Calculated properties

crystal & symmetry & system & experimental value & functional & remark & result \\
\hline
monoclinic InZr4TiN4 & Cm & - & - & PET-OMAD-S (machine-learned potential) & - & bulk modulus 173 GPa \\
trigonal AuSnBi & P3m1 & - & - & MACE-MPA-0 (machine-learned potential) & - & formation energy -0.07 eV/atom \\
orthorhombic Mg2AlSbN4 & Pmn21 & - & - & r2SCAN & - & mean electron effective mass 0.25 m_e \\
monoclinic VAu4 & C2/m & (001) plane strained biaxially by -1.6% & - & PBEsol & - & longest distance from V to its first shell of neighbours 2.916 Å; strain normal to the (001) plane 2.195 % \\
hexagonal Mn3O & P6322 & - & - & HSE06 & not the ground state & calculated band gap 0.00 eV \\
rhombohedral LiSc2BiO6 & R3 & R3-type order, 12% pairs of dissimilar atoms & - & PBEsol & - & elastic constant C44 43.28 GPa; highest zone-centre vibration of the computed cell 694.3 cm⁻¹; energy relative to the R3 order with 100% unlike pairs 55.64 meV/atom; Poisson's ratio (Hill average) 0.276; longitudinal speed of sound in a polycrystal 5.429 km/s; transverse speed of sound in a polycrystal 3.020 km/s \\
trigonal Ti5Ru7 & P-3m1 & - & - & PBEsol & - & volume 15.0 Å³/atom \\
monoclinic C3Br3N3 & C2/c & - & - & rVV10 & doubtful & hole mass (harmonic mean over directions) 1.833 m_e \\
cubic Ge5C3 & P-43m & - & - & LDA & without LO-TO splitting & highest zone-center phonon frequency 618 cm-1 \\
rhombohedral PbTl2Se2O8 & R-3m & - & - & SevenNet-0 (machine-learned potential) & - & shear modulus (Hill average) 4.11 GPa; Young's modulus (Hill average) 11.00 GPa; elastic constant C11 30.55 GPa; elastic constant C12 24.12 GPa; elastic constant C13 4.10 GPa; elastic constant C33 8.48 GPa \\
monoclinic ZrMo2Se8 & C2/m & - & - & HLE17 & - & density of states within about 0.4 eV of the Fermi level 0.566 states/eV per atom \\
rhombohedral Ag3AuSe2 & R32 & - & Ag3AuSe2 (I4132): formation enthalpy -77 kJ/mol (at 298 K, by galvanic cell measurements) & SCAN & doubtful: it includes the strain energy of another functional's geometry & formation energy -0.08 eV/atom \\
triclinic C6H6N2O2Se & P-1 & - & - & SG4 & - & hole mass (harmonic mean over directions) 3.060 m_e \\
orthorhombic La2NiCuSi4 & Amm2 & - & - & MN12-SX & - & calculated band gap 0.00 eV \\
Pd2AuCoSn4 & P-3m1 & - & - & LDA (VWN) & - & density of states within about 0.2 eV of the Fermi level 0.591 states/eV per atom \\
monoclinic BeSnPAs & Cc & - & - & SCAN & doubtful: it includes the strain energy of another functional's geometry & formation energy -0.25 eV/atom \\
tetragonal Ta8Ru & I4/mmm & (100) plane strained biaxially by -1.5% & - & r2SCAN & - & density of states within about 0.2 eV of the Fermi level 0.912 states/eV per atom; energy relative to the unstrained cell 7.581 meV/atom; mean in-plane stress, positive in tension -4.739 GPa \\
hexagonal NaNbTe2 & P-6m2 & - & - & HISS+SOC & without LO-TO splitting & highest zone-center phonon frequency 278 cm-1 \\
orthorhombic Sn5C4O & Immm & (001) plane strained biaxially by -3% & - & r2SCAN & - & density of states within about 0.2 eV of the Fermi level 0.127 states/eV per atom; energy relative to the unstrained cell 26.29 meV/atom; mean in-plane stress, positive in tension -10.47 GPa \\
monoclinic C7H4Cl2Se & P21/m & - & - & rVV10 & doubtful & mean electron effective mass 4.81 m_e \\
tetragonal Mn2Ga3 & P4/m & ferromagnetic (001) sheets with alternating magnetization & - & MGGAC & - & calculated band gap 0.00 eV \\
BaMoS4 & I41/a & - & - & LAK & - & hole mass (harmonic mean over directions) 1.354 m_e \\
monoclinic Co4Pd3 & C2/m & spin-restricted & - & r2SCAN & - & density of states within about 0.2 eV of the Fermi level 2.355 states/eV per atom \\
trigonal HfSn3S8 & P3m1 & - & - & PET-OMat-S+D3(BJ) (machine-learned potential) & - & shear modulus (Hill average) 20.63 GPa; Young's modulus (Hill average) 52.20 GPa; elastic constant C11 136.3 GPa; elastic constant C12 37.46 GPa; elastic constant C13 9.72 GPa; elastic constant C33 32.82 GPa \\